Computed values

At the PET-OMAD-S+D3(BJ) (machine-learned potential) level, AlPS3 [C2/m] shows a bulk modulus of 30 GPa. According to PET-OMAD-S (machine-learned potential), chalcopyrite zinc silicon phosphide [I-42d] ((100)-plane biaxial strain: -1%) has an energy relative to the unstrained cell of 1.576 meV/atom and a mean in-plane stress, positive in tension of -1.401 GPa. According to r²SCAN, Ge2SiN4 [Imma] (-0.75% biaxial strain in the (001) plane) has an energy relative to the unstrained cell of 1.602 meV/atom and a mean in-plane stress, positive in tension of -3.714 GPa. At the HISS level, AgCNO [P2₁/m] ((001)-plane biaxial strain: -1%) shows a calculated smallest direct gap of 5.354 eV. At the PET-OMat-S (machine-learned potential) level, Hf6Nb2VIn3 [Cmmm] shows an energy of formation of -0.11 eV per atom. According to r²SCAN, strontium orthostannate [P2₁/m] (keeping the Sr₂GeO₄ lattice) has a calculated smallest direct gap of 3.431 eV. Measurements on unstrained Sr2SnO4 (Cmce) find an optical gap of 4.6 eV (roughly, at an unstated temperature, by optical absorption). According to DFT-LDA, ordered Ga₀.₅Al₁.₅BP₃ [P3m1] (keeping the GaAl₃B₂As₆ lattice) has a calculated band gap of 0.72 eV. According to r²SCAN, strontium orthoplumbate [Pbam] has a calculated smallest direct gap of 2.055 eV. Experimentally, Sr2PbO4 (Pbam) has a band gap of 1.75 eV (orthorhombic Pbam, powder, 300 K, UV-Vis diffuse reflectance). At the r²SCAN level, BaN₄Si₂Zn [I-4] shows a mean electron mass of 0.32 electron masses. At the vdW-DF3-opt1 level, CaSb₂Sr₂ [P-3m1] (remark: without LO-TO splitting) shows a top optical phonon of 146 cm⁻¹. According to GGA-PBEsol, PbSnTe₂ [P4/mmm] has a volume of 32.2 Å³ per atom. At the TASK level, ordered In₀.₂₅Al₀.₇₅N [P3m1] (at a pressure of 16 GPa) shows a calculated band gap of 2.45 eV.